DFT results

At the r²SCAN level, tetragonal Sc-Pt-Zn compound ScPtZn in I4mm, tetragonal shows an ab-plane ρ × λ of 14.38 10⁻¹⁶ Ω m² and a ρλ along the c-axis of 30.43 10⁻¹⁶ Ω m².
According to HSE06, trigonal LiRuF<sub>6</sub> (lithium ruthenium fluoride) in P312, trigonal ((11-20) biaxial strain, ε = +2%) (remark: without LO-TO splitting) has a highest optical phonon frequency at Γ of 671 cm^-1.
According to HSEsol, trigonal RbSi (rubidium monosilicide) in P3m1, trigonal has a calculated band-gap energy of 0.0 eV.
According to GLLB-SC, hexagonal YTlSSe in P-6m2, hexagonal (-3.6% uniaxial deformation along [0001], cell otherwise fixed) has a calculated band-gap energy of 2.3 eV.
At the mBJ level, tetragonal Al<sub>2</sub>B<sub>3</sub>N<sub>5</sub> in I-4m2, tetragonal ((100) biaxial strain, ε = +2%) shows a calculated band-gap energy of 3.9 eV.
At the PBEsol level, triclinic Li<sub>2</sub>MgGeSeS<sub>3</sub> in P1, triclinic shows a Hill shear modulus of 15.30 GPa, a VRH-averaged elastic modulus E of 40.62 GPa, a highest Γ-point phonon frequency of the simulation cell of 393.2 cm^-1, a mixing energy relative to Li<sub>2</sub>MgGeS<sub>4</sub> and Li<sub>2</sub>MgGeSe<sub>4</sub> in the I-4 structure of 2.359 meV/atom, a polycrystalline Poisson's ratio ν (Hill average) of 0.327 and a polycrystalline longitudinal elastic wave velocity v<sub>l</sub> of 4.640 km/s.
At the r²SCAN level, monoclinic Nb-Ni-Pt compound NbNiPt in C2/c, monoclinic ((001) biaxial strain, ε = +3%) shows a lattice parameter along the a axis of 4.858 angstrom, a lattice parameter b of 8.431 angstrom, a c-axis length of 4.687 angstrom, a theoretical density of 12.82 g cm⁻³, a ⟨d<sub>NN</sub>⟩ of 2.707 angstrom and a smallest first-neighbour distance of platinum of 2.717 angstrom.
At the EAM (force field) level, monoclinic W-Cu compound WCu<sub>5</sub> in C2/m, monoclinic shows a volume per atom of 13 Å^3/atom.
At the HSE06 level, rhombohedral MnO (manganese monoxide) in R3m, rhombohedral (keeping the CoO lattice) (remark: doubtful) shows a calculated band-gap energy of 1.3 eV. Experimentally, unstrained MnO (Fm-3m) has a band gap of 3.6 eV (298 K).
According to BLYP, rhombohedral Ca<sub>2</sub>AuO<sub>2</sub>Br in R-3m, rhombohedral has a volume per atom of 21 Å^3/atom.
At the PBEsol level, triclinic CsMgBeI<sub>5</sub> (cesium magnesium beryllium iodide) in P1, triclinic (remark: without LO-TO splitting) shows a highest optical phonon frequency at Γ of 482 cm^-1.
According to HSE06, trigonal MgCdZnO<sub>3</sub> (magnesium cadmium zinc oxide) in P3m1, trigonal has a calculated smallest direct gap of 2.002 eV.
At the LDA level, trigonal CaInSiH in P3m1, trigonal (remark: doubtful: the gap is so narrow that the bands may be inverted) shows a hole effective mass m<sub>h</sub>* harmonically averaged over directions of 0.350 mₑ.
According to HSE06, orthorhombic Sr-Cu-Zn-In compound SrCuZn<sub>2</sub>In in Imm2, orthorhombic (keeping the SrAgZn<sub>2</sub>In lattice) has a calculated band-gap energy of 0.0 eV.
At the HSE06 level, rhombohedral NaSbS<sub>2</sub> (sodium metathioantimonite) in R3m, rhombohedral shows a calculated band-gap energy of 1.3 eV. In the lab, NaSbS2 (C2/c) shows an optical gap of 1.73 eV (at room temperature, by diffuse reflectance, on a powder).
According to HSE06, BaPt4In in F-43m has a volume per atom of 20 Å^3/atom.
According to PBEsol, rhombohedral BiAlO<sub>3</sub> has an ε(0) of 54. Experiment gives BiAlO3 (R3c) a static permittivity of 94.2 (rhombohedral, ceramic, 298 K).
At the HSE06 level, VSi3C4 in Cm shows a highest spin moment of any atom of 0.916 Bohr magnetons.
At the PBEsol+DMFT level, hexagonal TiW<sub>2</sub>N<sub>3</sub> (titanium tungsten nitride) in P6<sub>3</sub>mc, hexagonal (keeping the TiNb<sub>2</sub>N<sub>3</sub> lattice) shows a max. long-lived d moment (PM state) of 0.000 Bohr magnetons, a maximum instantaneous local moment of a d shell of 1.354 Bohr magnetons and a quasiparticle mass enhancement of 1.031.
At the r²SCAN level, KIO3 in Pmn21 shows an ε(0) of 10. Experiment gives KIO3 (P1) a static permittivity of 16.85 (298 K, at 2 MHz).
At the rVV10 level, trigonal Y<sub>2</sub>S<sub>3</sub> (yttrium sesquisulfide) in P-3m1, trigonal (remark: without LO-TO splitting) shows a highest optical phonon frequency at Γ of 301 cm^-1.
At the PBEsol level, SbTe3 in P4/mmm shows a compression modulus of 59 GPa.
According to PBEsol, tetragonal Rh-Ag-Ga compound RhAg<sub>2</sub>Ga in P4/mmm, tetragonal has a D(E) averaged from about 0.2 eV below to about 0.2 eV above E<sub>F</sub> of 0.236 states/eV per atom, a mean magnitude of the group velocity on the Fermi surface of 6.449 10⁵ m/s, a Hill shear modulus of 59.40 GPa, a VRH-averaged elastic modulus E of 158.3 GPa, a c<sub>11</sub> of 213.9 GPa and a c<sub>12</sub> of 159.6 GPa.
According to r²SCAN, tetragonal Ti-Pt-Ag compound Ti<sub>2</sub>PtAg in P4/mmm, tetragonal has an ab-plane ρ × λ of 6.529 10⁻¹⁶ Ω m² and a ρλ along the c-axis of 6.977 10⁻¹⁶ Ω m².